First-principles data

At the r2SCAN level, Ca5GeP2 (C2/c) shows a net magnetization of 0.00 μ_B/atom.
According to r2SCAN+rVV10, RuSiO5 (P21) has an average volume per atom of 12.1 A^3/atom.
At the r2SCAN+rVV10 level, the (101) surface of CuMgCdInSe4 (I-4) shows a surface energy of 0.70 J/m².
According to r2SCAN+rVV10, CoZnPF (I4/mmm) has an average volume per atom of 12.9 A^3/atom.
At the r2SCAN level, Cu2Hf2O5 (C2/m) shows a formation energy of -2.58 eV per atom.
According to r2SCAN+rVV10, TeF6 (Pnma) has a density of 4.17 g/cc, an energy above the lowest-energy combination of other phases of -575 meV atom⁻¹ and a crystal binding energy relative to isolated atoms of 3.34 eV per atom. In experiments on TeF6 (phase not stated), the density is 4.006 g/cm³ (82 K).
According to r2SCAN, AlHf3N5 (C2/m) has a formation energy of -1.78 eV per atom.
According to r2SCAN+rVV10, Mg3SbP (C2/m) has a formation energy of -0.64 eV per atom.
At the r2SCAN level, LaMo3N5 (P1) shows a density of 7.40 g/cc, an energy above the lowest-energy combination of other phases of 14 meV atom⁻¹, a crystal binding energy relative to isolated atoms of 5.86 eV per atom and a DOS at the Fermi level of 0.17 per eV per atom.
At the the RPA on formation and cohesion (on r2SCAN's orbitals) level, MgB3N3Se (P-1) shows an atomisation energy per atom within the random phase approximation (RPA) of 5.68 eV per atom and a ΔE_f^RPA of -1.32 eV per atom.
At the diffusion Monte Carlo on cohesion (with LDA's fixed nodes) level, Mg5I2O12 (R-3) shows an E_coh (DMC) of 3.98 eV per atom.
At the r2SCAN+U+rVV10 level, FeSn(SeO3)2 (P21) shows a formation energy of -1.10 eV per atom.
According to r2SCAN, Be3Sc2Hf3O12 (Ia-3d) has an average volume per atom of 9.8 A^3/atom.
According to r2SCAN, ZrTaB2 (P21/m) (ISPIN = 1) has a formation energy of -0.80 eV per atom.
At the r2SCAN level, Mg2NiB2 (P4/mbm) shows a net magnetization of 0.00 μ_B/atom.
At the r2SCAN level, InTaF6 (01-12) (R-3) shows a surface energy of 0.09 J/m².
According to r2SCAN, Mo7C2 (Cmc21) has an average volume per atom of 13.6 A^3/atom.
According to r2SCAN, W4Si3 (P4mm) has a density of 13.61 g/cc, an energy above the lowest-energy combination of other phases of 3 meV atom⁻¹, a crystal binding energy relative to isolated atoms of 6.75 eV per atom and a DOS at the Fermi level of 0.25 per eV per atom.
At the r2SCAN level, Al2RuO6 (P-31m) shows an average volume per atom of 9.2 A^3/atom.
According to r2SCANh, InVO4 (Pca21) has an average volume per atom of 10.6 A^3/atom. Experiment gives InVO4 (Cmcm) a volume of 13.53 Å³/atom (diffraction).
At the r2SCAN level, TmFeRh2 (100) (Fm-3m) shows a surface energy of 1.77 J/m².
At the r2SCAN+rVV10 level, Cu5SeS4 (P-1) shows a calculated bandgap energy of 0.00 eV.
According to r2SCAN, Ca3AlAs3 (Cmce) has a density of 3.49 g/cc, an energy above the lowest-energy combination of other phases of 24 meV atom⁻¹ and a crystal binding energy relative to isolated atoms of 3.88 eV per atom.
At the r2SCAN level, CrVSiO5 (C2/c) shows a maximal altermagnetic spin-splitting energy of 0.31 eV, an average altermagnetic spin splitting of 0.073 eV and an E(lowest non-altermagnetic order) − E(lowest altermagnetic order) of 0.8 meV per magnetic atom.
At the r2SCAN level, Mg3MoN4 (C2) shows a compression modulus of 149 GPa.
At the r2SCAN+rVV10 level, V3NiSb5 (P21) shows a density of 7.27 g/cc, an energy above the lowest-energy combination of other phases of 67 meV atom⁻¹, a crystal binding energy relative to isolated atoms of 3.94 eV per atom and a DOS at the Fermi level of 0.36 per eV per atom.
At the r2SCAN level, LiHfPtAl (F-43m) shows an average volume per atom of 16.1 A^3/atom.
At the G0W0@r2SCAN, before the exciton level, Mg3Si4(BF4)6F16 (C2) shows a calculated E_g (G0W0, no excitonic correction) of 14.05 eV.
At the HSE06 level, V9Si8O23F4 (P-1) shows a calculated lowest direct bandgap of 3.65 eV.
According to r2SCAN, K2BaGd2O5 (R3m) has a density of 5.75 g/cc, an energy above the lowest-energy combination of other phases of 59 meV atom⁻¹ and a crystal binding energy relative to isolated atoms of 5.43 eV per atom.
At the r2SCAN level, MoMnC (011) (P21/c) shows a work function Φ of 4.12 eV.
At the r2SCAN level, MgCoNi (100) (Imma) shows a surface energy of 1.97 J/m².